In the lab, BiSI (Pnma) shows a volume of 29.62 Å³/atom (diffraction).
Task: estimate the PBE0 result for demicheleite-(I) (BiSI) (remark: it relaxed far from the starting structure).
Answer: volume 34 Å³ per atom

As measured, Li2MoO4 (R-3) has a volume of 13.49 Å³/atom (150 K, diffraction).
Q: What does rev-vdW-DF2 give for phenakite-type Li₂MoO₄?
A: The volume is 14 Å³ per atom.

Experimentally, Eu3Sb4S9 (Pnma) has a volume of 24.77 Å³/atom (diffraction).
Task: estimate the GGA-PBEsol result for Eu₃Sb₄S₉ (Pnma).
Answer: volume 23 Å³ per atom

Task: estimate the revPBE result for Heusler Pd₂ZrSn.
Answer: volume 19 Å³ per atom

Task: estimate the BEEF-vdW result for YNi₂B₂C (I4/mmm).
Answer: volume 11 Å³ per atom

Measurements on I (Cmce) find a volume of 41.15 Å³/atom (100 K, diffraction).
Q: What does B3LYP give for orthorhombic I (Cmce) (remark: it relaxed far from the starting structure)?
A: The volume is 96 Å³ per atom.

Q: What does HSE06+D3 give for CaV₂O₆ (C2/m)?
A: The volume is 13 Å³ per atom.

In experiments on TaNi3 (Pmmn), the volume is 12.34 Å³/atom (diffraction).
Task: estimate the HSE06+D3 result for monoclinic TaNi₃.
Answer: volume 11 Å³ per atom

Experimentally, InF3 (R-3c) has a volume of 15.19 Å³/atom (diffraction).
Q: What does PBE+D3 give for InF₃ (R3̄c)?
A: The volume is 15 Å³ per atom.

In the lab, NiWO4 (P2/c) shows a volume of 10.65 Å³/atom (diffraction).
Q: What does HSE06+D3 give for wolframite NiWO₄ (remark: D3 may have made this false)?
A: The volume is 10 Å³ per atom.

In experiments on CaCl2 (Pnnm), the volume is 28.09 Å³/atom (diffraction).
Q: What does r2SCAN meta-GGA give for orthorhombic CaCl2 (Pnnm)?
A: The volume is 28 Å³ per atom.

Task: estimate the MS2 result for Cr5Ge3 (I4/mcm).
Answer: volume 13 Å³ per atom

In experiments on HoFeO3 (Pnma), the volume is 11.22 Å³/atom (diffraction).
Q: What does r2SCAN0 give for orthorhombic HoFeO₃?
A: The volume is 11 Å³ per atom.

Task: estimate the r2SCAN+rVV10 result for Ta₂NiS₅ (Cmcm).
Answer: volume 20 Å³ per atom

Task: estimate the HSEsol result for KB₃O₅ (P2₁/c).
Answer: volume 12 Å³ per atom

Experimentally, ErPt3 (Pm-3m) has a volume of 16.63 Å³/atom (diffraction).
Q: What does MS2 give for L12 ErPt₃?
A: The volume is 16 Å³ per atom.

Experiment gives PbTaSe2 (P-6m2) a volume of 23.96 Å³/atom (diffraction).
Q: What does revTPSS give for PbTaSe₂ (P6̄m2)?
A: The volume is 24 Å³ per atom.

Experiment gives TiPt (Pm-3m) a volume of 16.26 Å³/atom (diffraction).
Task: estimate the GGA-PBE result for B19 TiPt.
Answer: volume 16 Å³ per atom

Experimentally, Fe2(SeO3)3 (P63/m) has a volume of 14.04 Å³/atom (293 K, diffraction).
Task: estimate the RPBE result for Fe2(SeO3)3 (P63/m).
Answer: volume 17 Å³ per atom

As measured, Tl2Te (C2/c) has a volume of 32.68 Å³/atom (293 K, diffraction).
Task: estimate the revPBE+D3 result for Tl₂Te (C2/c).
Answer: volume 33 Å³ per atom

Measurements on Ag3VO4 (C2/c) find a volume of 14.58 Å³/atom (100 K, diffraction).
Q: What does vdW-DF3-opt2 give for Ag3VO4 (C2/c)?
A: The volume is 14 Å³ per atom.

Experiment gives Fe3Pt (Pm-3m) a volume of 12.97 Å³/atom (diffraction).
Task: estimate the OFR2 result for L12 Fe₃Pt.
Answer: volume 13 Å³ per atom

As measured, PdGe (Pnma) has a volume of 15.75 Å³/atom (diffraction).
Task: estimate the HSE06+D3 result for MnP-type PdGe (Pnma).
Answer: volume 15 Å³ per atom

As measured, Zn2Mo3O8 (P63mc) has a volume of 11.03 Å³/atom (293 K, diffraction).
Q: What does r2SCAN+U give for Zn2Mo3O8 (P63mc)?
A: The volume is 11 Å³ per atom.